When a neutral Nb-on-Co antisite in Sr2CoNbO6 (Fm-3m) (40-atom cell, from the pure elements) is calculated with DFT-PBEsol (remark: doubtful), the defect formation enthalpy ΔH$_{f}$ is -3.9 eV.

When CaAu4P2 (P42/mnm) is calculated with PET-MAD-S 1.6 (machine-learned potential), the ΔE$_{f}$ is -0.4 eV/atom.

We ran DFT (r2SCAN) on the (100) tetragonal CsCuCoS$_{2}$ surface (I$\bar{4}$m2) (3.8 Å slab) (remark: doubtful: it includes the strain energy of another functional's geometry) and found that its E$_{surf}$ is 0.4 J m-2.

When neutral antisite Co on the Ti sublattice (site 2 of 3) in orthorhombic ScTi$_{5}$Co$_{6}$ (Immm) (24-atom simulation cell, with respect to the elemental phases) is calculated with DFT-PBEsol, the defect formation enthalpy ΔH$_{f}$ is 0.7 eV.

When In substituting for Ga (13-fold site) in BaPtPd2Ga4 (R-3m) (1 in 16) is calculated with DFT-PBEsol, the substitution energy is 0.3 eV.

When Pd2NiSi4 (C2/m) is calculated with PBEsol+DMFT, the calculated energy gap is 0.0 eV.

We ran DFT-PBEsol on Se substituting for S (site 2 of 3) in Rb2Ag4S3 (C2/m) (1 in 12) and found that its substitution energy is 0.0 eV.

When monoclinic Ga$_{5}$P$_{3}$As$_{2}$ (Cm) is calculated with r2SCAN+D3(BJ)-ATM, the calculated energy gap is 1.6 eV. In the lab, GaAs0.4P0.6 (alloy, F-43m) shows a band gap of 2.1 eV (300 K).

We ran DFT (LDA) on the (100) Gd2S3-type scandium oxide surface (5.6 Å slab) and found that its conduction band minimum below the vacuum level is 3.5 eV.

When La replacing Ti in B2 TiRu (substituted fraction x = 1/16) is calculated with DFT (r2SCAN) (remark: doubtful: it includes the strain energy of another functional's geometry), the substitution energy is 3.8 eV.

We ran hybrid DFT (HSE06) on a neutral Zn vacancy defect (site 3 of 4) in trigonal Mg$_{3}$ScZn$_{8}$ (P3m1) (36-atom simulation cell, with respect to the elemental phases) (remark: doubtful: it includes the strain energy of another functional's geometry) and found that its defect formation enthalpy ΔH$_{f}$ is 0.9 eV.

When orthorhombic Co$_{4}$BC (Fdd2) is calculated with HISS, the atomic volume is 9 A^3/atom.

We ran DFT-PBEsol on tetragonal YCuP (I4$_{1}$md) and found that its ΔE$_{f}$ is -1.1 eV/atom.

When the (010) monoclinic ZrCoSi surface (P2$_{1}$/m) (3.8 Å slab) is calculated with hybrid DFT (HSE06) (remark: doubtful), the conduction band minimum below the vacuum level is 2.9 eV.

We ran DFT-PBEsol on the (11$\bar{2}$0) trigonal Ru$_{3}$Pt$_{2}$Ni surface (P3m1) (4.1 Å slab) and found that its electron work function is 5.0 eV.

We ran hybrid DFT (HSE06) on a neutral Sb vacancy defect (site 1 of 3) in rhombohedral Al$_{5}$P$_{2}$Sb$_{3}$ (R3m) (70-site supercell) (remark: doubtful: the k-mesh, or the interpolation on it, may be too coarse) and found that its maximum site-projected spin moment is 0.047 μB.

We ran DFT-PBEsol on tetragonal TaCo$_{5}$Al$_{4}$ (P4/mmm) and found that its elastic stiffness constant C$_{33}$ is 326.2 GPa, its elastic stiffness constant C$_{44}$ is 137.9 GPa, its ν (Hill average) is 0.252, its v$_{L}$ (polycrystal) is 6.586 km/s, its transverse sound velocity v$_{t}$ of the polycrystalline aggregate is 3.792 km/s and its Debye temperature from elastic constants is 550.7 K.

We ran rev-vdW-DF2 on cubic Y$_{4}$PoTe$_{3}$ (Pm$\bar{3}$m) and found that its bulk modulus is 63 GPa.

We ran DFT-PBEsol on the (10$\bar{1}$0) hexagonal TaIrRh surface (P6$_{3}$/mmc) (7.6 Å slab) and found that its E$_{surf}$ is 2.6 J m-2.

We ran hybrid DFT (HSE06) on Sb replacing As (site 3 of 3) in orthorhombic Ba$_{2}$Au$_{3}$CuAs$_{4}$ (C222) (substituted fraction x = 1/12) and found that its electronic DOS in a window of about ±0.4 eV centered on the Fermi energy is 0.304 states/eV per atom.

When tetragonal MnRh$_{5}$Se$_{8}$ (I$\bar{4}$m2) is calculated with PBEsol+DMFT, the largest long-lived d-shell local moment in the paramagnetic state is 3.765 μB and the maximum equal-time d-shell moment is 3.909 μB.

When Ge substituting for Bi in FrRb2Au3Bi2 (R-3m) (1 in 8) is calculated with DFT (r2SCAN) (remark: doubtful: the moment doesn't fit the electron count, so bands are partly filled on this k-mesh), the net spin magnetisation per cell is 0.749 μB and the maximum site-projected spin moment is 0.115 μB.

We ran DFT (r2SCAN) on the (100) tetragonal NbMoN surface (P4/nmm) (10.8 Å slab) and found that its electron work function is 3.7 eV.

When the (001) tetragonal Cs$_{4}$CaF$_{5}$ surface (I4/m) (9.0 Å slab) is calculated with DFT (LDA), the electron work function is 0.2 eV.

We ran rVV10 on a neutral Ge vacancy defect in rhombohedral PbGe$_{2}$Br$_{6}$ (R$\bar{3}$m) (36-atom simulation cell, with respect to the elemental phases) and found that its defect formation enthalpy ΔH$_{f}$ is 2.8 eV.

We ran DFT-PBEsol on the (110) tetragonal Co$_{4}$Pt$_{5}$Ni surface (P4/mmm) (5.7 Å slab) and found that its net spin moment is 1.1 μ_B/atom.

When the (11$\bar{2}$0) rhombohedral Sc$_{4}$Pt$_{2}$AgZn surface (R$\bar{3}$m) (4.7 Å slab) is calculated with HISS (remark: doubtful: it includes the strain energy of another functional's geometry), the E$_{surf}$ is 1.2 J m-2.

When the (100) surface of Ba2Ca2SbBiS (I4mm) (5.2 Å film) is calculated with DFT-PBEsol, the conduction band minimum below the vacuum level is 1.9 eV.

We ran EAM (force field) on tetragonal WPd$_{8}$ (I4/mmm) and found that its atomic volume is 15 A^3/atom.

When the (11$\bar{2}$0) rhombohedral MgPb$_{2}$Sn$_{2}$S$_{5}$ surface (R3m) (4.0 Å slab) is calculated with DFT-PBEsol, the E$_{surf}$ is 0.2 J m-2.

We ran SevenNet-l3i5 (machine-learned potential) on a neutral S vacancy defect (site 3 of 7) in monoclinic Hf$_{3}$TiS$_{7}$Se (Cm) (36-atom simulation cell, with respect to the elemental phases) (remark: doubtful: it includes the strain energy of another functional's geometry) and found that its defect formation enthalpy ΔH$_{f}$ is 2.4 eV.

We ran DFT (r2SCAN) on Cd substituting for Ag in Ca2AgAl7 (P-4m2) (1 in 4) and found that its lattice parameter a is 4.278 Å, its lattice parameter c is 11.42 Å, its ⟨d⟩ from the doped site to its 4 NNs is 2.714 Å and its relative variation of the volume per atom is 0.737 %.